Q: What does HSE06 hybrid DFT give for AgCu₃Cl₄ (I4̄2m) (ε_biax = -1.6% in the (001) plane) (remark: without LO-TO splitting)?
A: The highest-frequency Γ mode without LO–TO splitting is 228 cm⁻¹.

Q: What does SOGGA give for Sc₄Ba₃O₉ (R3̄) (ε_biax = +4.5% in the (112̄0) plane)?
A: The calculated bandgap energy is 3.21 eV.

Task: estimate the MEAM (force field) result for L12 TiCo3 (Pm-3m) (-3.6% biaxial strain in the (111) plane).
Answer: wavenumber of the lowest-lying optical phonon at the Brillouin zone centre (negative if imaginary) 167.5 cm⁻¹

Q: What does MS-B86bl give for AuAg₃Se₂ (R3̄c)?
A: The V/N is 21.8 A^3/atom.
Experiment gives AuAg3Se2 (I4132) a volume of 20.62 Å³/atom (diffraction).

Task: estimate the DFT-LDA result for In4P3N (Cm) (remark: doubtful: it includes the strain energy of another functional's geometry).
Answer: E_f -0.10 eV/atom

Task: estimate the PET-MAD-S 1.6 (machine-learned potential) result for Mo₂Ti (P4/nmm) (remark: without LO-TO splitting).
Answer: highest-frequency Γ mode without LO–TO splitting 256 cm⁻¹

Task: estimate the r2SCAN meta-GGA result for Ti₂ZrHfP₂ (I4mm).
Answer: c33 315.0 GPa, c44 93.02 GPa, Poisson's ratio (Hill) 0.256, polycrystalline P-wave velocity 6.282 km/s, transverse elastic wave velocity in the polycrystal 3.596 km/s and Debye temperature (elastic) 469.6 K

Q: What does r2SCAN meta-GGA give for Cd₃ZnSTe₃ (P3m1)?
A: The E_f is -0.54 eV/atom.

Task: estimate the r2SCAN+D3(BJ) result for K₄SeSO₆ (P3m1).
Answer: V/N 18.0 A^3/atom

Q: What does SevenNet-0 (machine-learned potential) give for Zn₃BeS₄ (Amm2)?
A: The Hill-averaged shear modulus G_H is 34.13 GPa, the Hill-averaged Young's modulus is 88.91 GPa, the Poisson's ratio (Hill) is 0.302, the polycrystalline P-wave velocity is 5.715 km/s, the transverse elastic wave velocity in the polycrystal is 3.041 km/s and the Debye temperature (elastic) is 380.8 K.

Q: What does PET-MAD-S 1.6 (machine-learned potential) give for ZnZr₄Hf (P4/mmm)?
A: The B_0 is 83 GPa.

Task: estimate the EAM (force field) result for Al₅W (R32) (uniaxial strain ε = +3.6% along [11̄00]) (remark: doubtful: it relaxed to a cell whose proportions differ from the given one's by over 8%).
Answer: V/N 17.3 A^3/atom

Task: estimate the DFT (PBEsol) result for Al₂Te₅ (I4/m).
Answer: V/N 30.5 A^3/atom

Task: estimate the rev-vdW-DF2 result for SnNaAs (P6₃mc).
Answer: E_f -0.34 eV/atom

Task: estimate the DFT (PBEsol) result for barium germanate (R3̄) (ε_biax = -0.5% in the (112̄0) plane).
Answer: V/N 13.9 A^3/atom

Task: estimate the DFT (PBEsol) result for CoTiSi (P4/nmm) (P = 5 GPa).
Answer: V/N 12.6 A^3/atom

Q: What does PET-MAD-S 1.6 (machine-learned potential) give for GaIn₅As₃P₃ (P3m1)?
A: The Hill-averaged shear modulus G_H is 29.20 GPa, the Hill-averaged Young's modulus is 75.52 GPa, the c11 is 104.8 GPa, the c12 is 41.50 GPa, the c13 is 34.63 GPa and the c33 is 117.1 GPa.

Q: What does DFT (PBEsol) give for InZnY₂ (Fm3̄m) (ε_biax = +1.5% in the (110) plane)?
A: The density of states N(E) averaged over approximately E_F ± 0.2 eV is 0.746 states/eV per atom, the Fermi-surface average of v_F is 3.114 10⁵ m/s, the ΔE vs. the undeformed cell is 4.416 meV per atom and the avg. in-plane stress (+ = tension) is 1.945 GPa.

Q: What does LC-ωPBE give for selenium (C2/m) (P = 1 GPa)?
A: The calculated bandgap energy is 4.35 eV.
Experiment gives Se (grey selenium) at ambient pressure a band gap of 1.8 eV (300 K).

Q: What does HSE06 hybrid DFT give for InRh₃ (P6₃/mmc)?
A: The calculated bandgap energy is 0.00 eV.

Q: What does r2SCAN+rVV10 give for Be₂Li₃NaTe₂S₂ (Cm)?
A: The m_e* is 0.51 m0.

Task: estimate the r2SCAN meta-GGA result for VRuCo2 (P4/mmm).
Answer: B_0 282 GPa

Q: What does DD-r2SCANH give for wurtzite BAs (P63mc)?
A: The calculated minimum direct band gap is 2.999 eV.
When BAs (F-43m) is measured, the smallest direct gap is 4.12 eV (298 K, ellipsometry).

Task: estimate the SCAN0 result for zinc-blende boron phosphide (F4̄3m) (uniaxial strain ε = -0.8% along [001]).
Answer: V/N 11.4 A^3/atom
Experimentally, unstrained BP (F-43m) has a volume of 11.77 Å³/atom (diffraction).